Formula, Symmetry, System, Theory, Remark, Computed direct gap E_g^dir [eV], observed
marcasite-type OsAs₂, -, -, HSE06+D3, -, 1.67, -
CsTbCdSe₃, "Cmcm, #63", r2SCAN+rVV10 optimized structure, G0W0 from HSE06, 4f levels left out, 3.87, "band gap = 2.6 eV (single crystal, (001) face)"
CsSc(SeO₃)₂, "Pnma, #62", -, revPBE+D3, -, 4.29, "optical gap = 5.2 eV (298 K, UV-vis diffuse reflectance)"
Cd₁₂Ge₁₇B₈O₅₈, "P4̄, #81", with r2SCAN cell and atomic positions, G0W0 from r2SCAN, -, 4.71, -
HgIn₂S₄, "Fd3̄m, #227", -, "HSE06, corrected for spin-orbit coupling", -, 1.69, smallest direct gap = 1.75 eV (optical reflection)
orthorhombic SiSe₂, -, r2SCAN+rVV10 optimized structure, LAK, -, 2.42, -
Na₂SO₃, "P3̄, #147", -, r2SCAN+rVV10, -, 5.66, -
Ba₄B₁₁O₂₀F, "Cmc2₁, #36", with r2SCAN cell and atomic positions, G0W0 from HSE06, -, 8.44, -
Tb₄GaSbS₉, "Aea2, #41", -, vdW-DF3-opt2, 4f levels left out, 2.17, band gap = 2.44 eV (orthorhombic)
AsI₃, "R3̄, #148", -, rVV10, it relaxed far from the starting structure, 1.89, -
pyrochlore Sn₂Ta₂O₇, -, with r2SCAN cell and atomic positions, G0W0 from HSE06, -, 2.98, -
hashemite (BaCrO₄), -, -, BLYP, -, 2.85, "band gap = 2.63 eV (powder, UV-visible diffuse reflectance)"
CsCu₂I₃, "Cmcm, #63", r2SCAN+rVV10 optimized structure, HSE06 with spin-orbit coupling, -, 3.11, -
columbite MgNb₂O₆, -, -, r2SCANh, -, 5.02, "optical gap = 4.2 eV (single crystal, 15 K, optical absorption edge)"
rock-salt RbH, Fm-3m, -, revPBE, -, 3.16, "band gap = 4.91 eV (powder, optical transmission)"
corundum (Al₂O₃), -, with r2SCAN cell and atomic positions, QSGW with the vertex, -, 10.28, "band gap = 9.0 eV (sapphire, 300 K)"